Calculated properties

| Formula | Space group | Case | Method | Remark | Result | lab value |
|---|---|---|---|---|---|---|
| aluminum arsenate | Cmcm | - | HSE06 | - | calculated direct gap Eg,dir 5.033 eV | - |
| ordered ZnS0.25Se0.75 | P-43m | - | PBEsol0 | - | calculated band gap Eg 3.08 eV | - |
| orthorhombic gallium(III) selenide | - | - | PBEsol | - | K0 33 GPa | Ga2Se3 (Cc): bulk modulus 51 GPa (powder, high-pressure X-ray diffraction) |
| AlBeInSe3Te | P1 | - | PBEsol | - | volume 25.2 Å³/atom | - |
| LaMnPb | P4/nmm | - | WC | not the ground state | DOS within ~0.2 eV of EF 0.850 states/eV per atom; spin polarization near the Fermi level -38.53 %; largest local spin magnetic moment μ_spin 3.674 Bohr magnetons | - |
| GeLa2Rh3 | R-3m | -1.5% biaxial strain parallel to (0001) | PBEsol+DMFT | - | largest long-lived d-shell local moment in the paramagnetic state 0.027 Bohr magnetons; maximum instantaneous local moment of a d shell 1.205 Bohr magnetons; ratio of the quasiparticle effective mass to the band mass 1.060 | - |
| Cr7Mo | I4/mmm | -2% biaxial strain parallel to (001) | SCAN+rVV10 | - | DOS within ~0.2 eV of EF 0.611 states/eV per atom; E_strain 18.34 meV per atom; average in-plane normal stress (+ tensile, − compressive) -12.79 GPa | - |
| K2NaSb | F-43m | - | PBEsol | doubtful | static relative permittivity 17.2 | - |
| Fe2As2O7 | C2/m | - | r2SCAN | doubtful: it relaxed to a cell whose proportions differ from the given one's by over 8% | volume 12.1 Å³/atom | - |
| GaIn2Zr | I4/mmm | - | HSE06 | - | Debye temperature from elastic wave velocities 346.1 K | - |
| potassium aluminate | I-42d | - | MACE-MPA-0 (machine-learned potential) | - | E_form -2.70 eV per atom | KAlO2 (Pbca): formation enthalpy -1141 kJ/mol (298 K) |
| Ruddlesden-Popper Ba2O4Zr | - | -3% biaxial strain parallel to (001) | HSE06 | - | volume 16.2 Å³/atom | unstrained Ba2O4Zr (I4/mmm): volume 17.16 Å³/atom (diffraction) |
| CdKP | P63/mmc | - | PET-OMat-S (machine-learned potential) | - | Voigt–Reuss–Hill shear modulus 18.85 GPa; Hill Young's modulus EH 46.29 GPa; c11 85.11 GPa; c12 30.44 GPa; c13 7.15 GPa; c33 32.90 GPa | - |
| AgAu2Cu2 | C2/c | - | HSE06 | - | volume 15.5 Å³/atom | - |
| NiPd2Ti | P4/mmm | pressure: 6 GPa | optB86b-vdW | - | calculated band gap Eg 0.00 eV | - |
| C40 tantalum digermanide | - | pressure: 15 GPa | TM | - | calculated band gap Eg 0.00 eV | TaGe2 (C40, P6222) at ambient pressure: band gap 0 eV (a metal, no gap) |
| CHf3N2 | P-62m | using the Nb3CN2 cell parameters | r2SCAN | - | ⟨dNN⟩ 2.239 Å; mean bond length between the Hf site and its 6 nearest neighbours 2.240 Å | - |
| Ni2P2Zr | I4/mmm | +1% (100) biaxial strain, out-of-plane dimension fixed | CHGNet 0.3.0 (machine-learned potential) | - | lowest ω_opt(Γ) (< 0 if imaginary) -49.17 1/cm | - |
| cadmium silicon arsenide | P-4m2 | - | PET-OMAD-S (machine-learned potential) | - | K0 65 GPa | - |
| ScY2P | R-3m | - | optB88-vdW | - | DOS within ~0.2 eV of EF 1.566 states/eV per atom; average vF 1.608 10⁵ m/s | - |
| CaCrMnP2 | I-4m2 | - | SCAN+rVV10 | doubtful: it includes the strain energy of another functional's geometry | E_form -0.74 eV per atom | - |
| Ag4ScZr3 | I4mm | - | SOGGA11 | - | E_form -0.15 eV per atom | - |
| AuCu3Hg4 | P4/mmm | using the AuCu3Zn4 cell parameters | r2SCAN | - | ⟨dNN⟩ 2.592 Å; mean bond length between the Hg site and its 12 nearest neighbours 2.664 Å | - |
| Ca2NiRhZn | Imm2 | pressure: 6 GPa | LDA | - | DOS within ~0.2 eV of EF 0.422 states/eV per atom | - |